First-principles data

Formula	Symmetry	System	experimental value	Functional	Remark	Result
HfSiO4	I4_1/amd	under +4.5% shear between [110] and [001]	-	GGA-PBEsol	-	calculated minimum vertical band gap 5.720 eV
Ag2NbAsO6	P-1	-	-	mBJ	-	calculated band gap 2.48 eV
Li2Ba2ZrS5 (lithium barium zirconium sulfide)	C2/m	-	-	r2SCAN+D3(BJ)	-	volume per atom 22.9 Å³/atom
MgYCuP2 (magnesium yttrium copper phosphide)	P3m1	-	-	AM05	doubtful: it includes the strain energy of another functional's geometry	formation enthalpy -0.90 eV/atom
CdPb5Se6 (cadmium lead selenide)	C2/m	-	-	r²SCAN	without LO-TO splitting	highest phonon wavenumber at q = 0 (without LO–TO splitting) 151 cm-1
TaNbCo2Si2 (tantalum niobium cobalt silicide)	P-4m2	biaxially strained by +1.5% in the (001) plane, cell otherwise fixed	-	GGA-PBEsol	without LO-TO splitting	highest phonon wavenumber at q = 0 (without LO–TO splitting) 371 cm-1
LuBiO3 (lutetium bismuth oxide)	R-3	external pressure of 2 GPa	-	SCAN	-	calculated band gap 2.79 eV
MgYIr4	F-43m	-	-	HSE12s	-	calculated band gap 0.00 eV
NbGe2 (niobium germanide)	I4/mmm	-	-	r²SCAN	without LO-TO splitting	highest phonon wavenumber at q = 0 (without LO–TO splitting) 215 cm-1
ZrSe5 (zirconium selenide)	Cmcm	uniaxial strain ε = -1.6% along [001]	-	PET-OMAD-S+D3(BJ) (machine-learned potential)	-	lowest zone-center optical phonon frequency (negative if imaginary) 31.73 cm-1
TlHSe	I4mm	-	-	rev-vdW-DF2	doubtful	CBM effective mass 0.44 m_e
Al3P2As	Imm2	-	-	r²SCAN	doubtful	CBM effective mass 0.32 m_e
Ca3In3S3ICl2	Cm	-	-	r2SCAN+rVV10	doubtful	CBM effective mass 0.97 m_e
intermetallic TiCr2	Fd-3m	under biaxial strain of +3% in the (001) plane	-	r²SCAN	without LO-TO splitting	highest phonon wavenumber at q = 0 (without LO–TO splitting) 389 cm-1
Mn3Ge (manganese germanide)	I4/mmm	-	-	r²SCAN	not the ground state; doubtful: it relaxed to a cell whose proportions differ from the given one's by over 8%	volume per atom 14.1 Å³/atom
NiSiP	F-43m	-	-	RPA@r2SCAN	-	formation enthalpy -0.04 eV/atom
intermetallic LiRhPdZn	F-43m	-	-	r²SCAN	without LO-TO splitting	highest phonon wavenumber at q = 0 (without LO–TO splitting) 410 cm-1
TiMoSi4C6	Pmm2	-	-	MS1	-	volume per atom 11.3 Å³/atom
ZrMn2O6	P-31m	-	-	GGA-PBEsol	not the ground state	directional harmonic mean hole mass ⟨1/mh*⟩⁻¹ 1.507 m_e; maximum local spin moment 2.490 Bohr magnetons
intermetallic CoNi2In3	P4/mmm	-	-	LDA	-	density of states within about 0.2 eV of the Fermi energy 0.619 states/eV per atom; near-EF spin polarization -6.24 %; maximum local spin moment 0.520 Bohr magnetons
Mg4La2AlInO2	I4/mmm	-	-	HISS	-	calculated band gap 0.00 eV
intermetallic La2PtAu	Amm2	-	-	r²SCAN	-	total EPC strength λ 0.550; electronic mean free path at T = 300 K 4.720 nm
Hf2Ge (hafnium germanide)	I4/mcm	under +1.5% shear between [001] and [110]	unstrained Hf2Ge (I4/mcm): band gap = 0 eV (metallic, no gap)	AM05	-	calculated band gap 0.00 eV
Ca3MgC4N8	R-3m	-	-	r²SCAN	-	volume per atom 13.5 Å³/atom